Calculated properties

[r2SCAN+rVV10] Rh2RbP2 in P4/mmm: theoretical bandgap energy = 0.00 eV
[DFT-r2SCAN] cubic lithium zinc antimonide: mass density = 5.05 g/cm^3, crystal binding energy relative to isolated atoms = 2.31 eV atom⁻¹; vs experiment: LiZnSb (GaGeLi type, P63mc): density 5.222 g/cm³
[DFT-r2SCAN] PbB2H8 in Pa-3: volume per atom = 9.3 A^3/atom
[isotropic Eliashberg theory in PBEsol] MoTi3C4 in Pm-3m: isotropic Eliashberg Tc = 8.0 K
[r2SCAN+rVV10] calcium diiodide in Fd-3m: net magnetic moment μ = 0.00 μ_B/atom
[PBEsol with the coupling to phonons] Au4BaNa in P6/mmm: electronic specific heat coefficient γ = 4.64 mJ/(mol K²)
[r2SCAN+rVV10] In2BaSb2 in P63/mmc: formation energy per atom = -0.66 eV atom⁻¹
[DFT-r2SCAN] LuCsS2 in P63/mmc: net magnetic moment μ = 0.00 μ_B/atom
[DFT-HSE06] HgSeO2F in P21/c: theoretical bandgap energy = 3.83 eV
[DFT-r2SCAN] barium hydroxide iodide in R3m: theoretical lowest direct bandgap = 4.42 eV
[DFT-PBEsol] LiBeGe in F-43m: net magnetic moment μ = 0.00 μ_B/atom
[DFT-r2SCAN] Cu2Ac3Ge4 (001) surface in C2/m: work function Φ = 3.61 eV
[DFT-PBE] BaSrCd2 in Fm-3m, wavelength: 633, thickness: 10: minimum plasma energy over polarizations = 3.89 eV, 633 nm reflectivity = 62 %, negative of the ratio of the real to the imaginary part of the permittivity at 633 nm = 0.69, color coordinate L* = 86, a* = -11, CIELAB b* = 11
[r2SCAN+rVV10] BaSnGe3O9 in P-6c2: volume per atom = 15.1 A^3/atom; vs experiment: volume 15.04 Å³/atom (diffraction)
[DFT-r2SCAN] kyawthuite (bismuth antimonate) (remark: without LO-TO splitting): top zone-centre optical mode = 774 cm-1; vs experiment: highest zone-centre phonon 783 cm⁻¹ (powder, Raman)
[PBEsol with the coupling to phonons] Be2CuRu in Fm-3m: electronic specific heat coefficient γ = 2.84 mJ/(mol K²)
[DFT-r2SCAN] Sn3Pd2NiMg3 in I-4m2: mass density = 6.43 g/cm^3, decomposition energy (negative if stable) = 7 meV atom⁻¹, crystal binding energy relative to isolated atoms = 3.54 eV atom⁻¹, DOS(EF) = 0.45 per eV per atom
[DFT-r2SCAN] copper monobromide-IV: largest principal effective mass of holes = 2.07 mₑ, vertical energy spacing from the valence band edge to the next band below = 0.00 eV, minimum energy separation to the next conduction band for states near the CBM = 3.02 eV, smallest energy separation to the next band among states near the valence band maximum = 0.00 eV, r2SCAN mean in-plane electron effective mass me* = 0.27 mₑ; vs experiment: CuBr (F-43m): hole mass 1.4 m_e (from emission band temperature shift, exciton-electron collision emission)
[DFT-r2SCAN] Si4BC5 in I-4: net magnetic moment μ = 0.00 μ_B/atom
[DFT-r2SCAN] Ru2ThSi2 in I4/mmm: spin polarization of the current (negative for minority spin) = 0.0 %
[DFT-r2SCAN] scandium oxide hydroxide in R3m: formation energy per atom = -2.78 eV atom⁻¹; vs experiment: ScO(OH) (orthorhombic): formation enthalpy -1093.3 kJ/mol, or -2.8328 eV/atom (298 K)
[DFT-r2SCAN] AlAuV4C2 in P-6m2: volume per atom = 12.1 A^3/atom
[r2SCAN+rVV10] NaAsTe2 in R-3m: volume per atom = 28.1 A^3/atom
[a calculation of effective masses (r2SCAN on HSE06's structure, without spin-orbit coupling)] SnCaSe2 in R-3m: avg. mh* = 0.32 mₑ, DOS effective mass of electrons mde = 0.28 mₑ, smallest principal value of the conduction-band effective mass tensor = 0.21 mₑ, maximum directional electron effective mass = 0.68 mₑ, vertical energy gap from the conduction band edge to the next band up = 1.01 eV, valence-band DOS effective mass = 0.30 mₑ